HSE06 run on RbPuGe2Br8 [P-1] finished: calculated least direct gap = 2.97 eV
r²SCAN run on CuMgO2 [P21/m] finished: calculated least direct gap = 1.30 eV
HSE06 run on Cs2TeAt6 [#225] finished: calculated least direct gap = 1.49 eV, calculated band gap with spin-orbit coupling = 0.53 eV, calculated least direct gap with spin-orbit coupling = 0.85 eV
GW (G0W0 from r²SCAN) run on brannerite-type ZnV2O6 finished: calculated least direct gap = 4.07 eV, quasiparticle weight at valence top = 0.73, quasiparticle weight at conduction bottom = 0.72, calculated band gap with spin-orbit coupling = 4.05 eV, calculated least direct gap with spin-orbit coupling = 4.07 eV; vs experimental value: smallest direct gap = 2.6 eV (powder, diffuse reflectance), band gap = 2.09 eV (powder, diffuse reflectance)
HSE06 run on AlSe [C2/m] finished: calculated least direct gap = 2.43 eV, calculated band gap with spin-orbit coupling = 2.30 eV
r²SCAN+U run on SrCuCoF6 [#5] finished: calculated least direct gap = 1.42 eV
r²SCAN+rVV10 run on Ba(O2)5 [#123] finished: calculated least direct gap = 0.17 eV
HSE06 run on RbKRuO4 [#11] finished: calculated least direct gap = 2.69 eV
r²SCAN run on Li3Sr2NbN4 [Pnnm] finished: calculated least direct gap = 2.54 eV
HSE06 run on BaSn2VF8 [P-1] finished: calculated least direct gap = 2.06 eV, calculated band gap with spin-orbit coupling = 1.98 eV
HSE06 run on Rb2HgSnBr6 [R-3] finished: calculated least direct gap = 1.84 eV, calculated band gap with spin-orbit coupling = 1.03 eV, calculated least direct gap with spin-orbit coupling = 1.82 eV
HSE06 run on Y2In3NpTe6 [#12] finished: calculated least direct gap = 0.38 eV